Calculated properties

BaO [P6₃mc] by LDA => calculated electronic band gap 2.19 eV [expt.: BaO (Fm-3m): band gap = 4.2 eV (single crystal)]
MoNi3 [P63/mmc] by TM => calculated electronic band gap 0.00 eV
Sr₂Ni₂SnSi₃ [Cm], +0.75% uniaxial strain along [100] by GGA-PBEsol => calculated electronic band gap 0.00 eV
Sr₂YBiO₂Te₃ [Cm], -2.4% biaxial strain in the (001) plane by r²SCAN => calculated electronic band gap 1.98 eV
La₃Cu₂Sn₄ [C2/m], on the lattice of La3Au2Sn4 by r²SCAN => calculated electronic band gap 0.00 eV
simple cubic Bi by HSE => calculated electronic band gap 0.00 eV [expt.: Bi (phase not stated): band gap = 0.8 eV (monolayer, planar honeycomb bonded to SiC(0001), topologically nontrivial gap)]
LuHI₂ [P6₃/mmc] by HLE17 => calculated electronic band gap 4.17 eV
YBr3 [R-3] by HSE12 => calculated electronic band gap 5.64 eV
Hf5Cd4Al [P4/mmm], +1.5% biaxial strain in the (001) plane by HSE => calculated electronic band gap 0.00 eV
La₇YO₁₂ [Pm], +1.6% biaxial strain in the (001) plane, other dimensions held by GGA-PBEsol => calculated electronic band gap 2.39 eV
KBaAs [F4̄3m], on the lattice of KBaSb by CAM-B3LYP => calculated electronic band gap 3.53 eV
CdGeCl₄ [C2/m] by evGW0@PBEsol => calculated electronic band gap 4.59 eV
K₂InScI₆ [R3] by GGA-PBEsol => calculated electronic band gap 1.66 eV
Sr2MgO2I2 [C2/m] by EV93 => calculated electronic band gap 3.99 eV
ordered Sn₁.₅Si₁.₅Pb [P3m1], at 1 GPa by MS2 => calculated electronic band gap 0.00 eV
CaLa₂HfO₆ [P6̄m2] by LDA => calculated electronic band gap 0.24 eV
HgSn₂Se₃ [I4/mmm] by r²SCAN => calculated electronic band gap 0.00 eV
C₆HBr₂N₃O₆ [C2] by r²SCAN+rVV10 => calculated electronic band gap 2.66 eV
Pb₄Fe₃O₈F [P4/mmm], at 3 GPa by AM05 => calculated electronic band gap 0.00 eV
Ca₂SnTe₃ [P3̄m1] by LDA => calculated electronic band gap 0.99 eV
orthorhombic SiS2 [Ibam] by RS-DDH => calculated electronic band gap 4.74 eV
SiSe₂ [P2₁/c], on the lattice of SiS2 by M11 => calculated electronic band gap 6.73 eV [expt.: unstrained SiSe2 (phase not stated): band gap = 2.4 eV]
SrPbF₆ [R3̄], on the lattice of BaPbF6 by r²SCAN+D3(BJ) => calculated electronic band gap 3.49 eV
SrMoO3 [Imma], -0.8% biaxial strain in the (001) plane by GGA-PBEsol => calculated electronic band gap 0.00 eV
SnMo3S2Se6 [P3m1] by r²SCAN+D3(BJ) => calculated electronic band gap 0.00 eV
Hf₂ZrPd₄Ge₂Si₂ [Immm] by HSE => calculated electronic band gap 0.00 eV
La₃SnN₂ [I4/mmm] by LDA => calculated electronic band gap 0.00 eV
Sc₃AlO [Pm3̄m], -1.5% biaxial strain in the (111) plane by r²SCAN => calculated electronic band gap 0.00 eV
cubic ScN, +1.5% biaxial strain in the (110) plane by HSE12 => calculated electronic band gap 1.18 eV [expt.: unstrained ScN (rock salt, Fm-3m): band gap = 1.2 eV (ARPES)]
BaTiS3 [P4mm] by PBEsol+DMFT => calculated electronic band gap 0.00 eV [expt.: BaTiS3 (quasi-1D hexagonal, P63cm): band gap = 0.35 eV (polarised infrared transmission)]
MgZn5S4Se2 [P3m1], at 1 GPa by DD-r²SCANH => calculated electronic band gap 3.23 eV
Pb₂Cr₃As₂O₂ [I4̄m2], -3% biaxial strain in the (001) plane, other dimensions held by LDA => calculated electronic band gap 0.00 eV